DFT (r2SCAN) run on Cd₄Zn₂SSe₅ (P3m1), -1% biaxial strain in the (0001) plane finished: volume per atom = 26 Å3/atom
PET-OMat-S (machine-learned potential) run on In₃GaO₆ (R32), +2.25% biaxial strain in the (10-10) plane finished: volume per atom = 13 Å3/atom
CHGNet 0.3.0 (machine-learned potential) run on spinel magnesium gallium oxide (Fd-3m) finished: volume per atom = 11 Å3/atom
DFT-PBE run on Cd₅S₄Se (R3m) finished: volume per atom = 27 Å3/atom
MACE-MPA-0 (machine-learned potential) run on rock salt niobium(III) nitride finished: volume per atom = 11 Å3/atom [lab value: volume 10.50 Å³/atom (diffraction)]
MACE-MPA-0 (machine-learned potential) run on MnCo₄Ni₃ (P-4m2), +2% uniaxial strain along [001] finished: volume per atom = 11 Å3/atom
MS2 run on InAl₂P₂As (P3m1) finished: volume per atom = 23 Å3/atom
MACE-MPA-0+D3(BJ) (machine-learned potential) run on cubic strontium titanium trioxide (Pm-3m), at 6 GPa finished: volume per atom = 12 Å3/atom [lab value: SrTiO3 (Pm-3m) at ambient pressure: volume 11.91 Å³/atom (diffraction)]